Cu6Fe2SnS8 (P-4m2): calculated and measured properties

Density: calculated: DFT-r2SCAN 4.73 g/cm³; DFT-PBE 4.67 g/cm³ | measured: 4.65 g/cm³ (mawsonite, calculated from X-ray cell); 4.66 g/cm³ (mawsonite)
Volume: calculated: DFT-PBE 18.16 Å³/atom; DFT-r2SCAN 17.93 Å³/atom | measured: 18.22 Å³/atom (diffraction)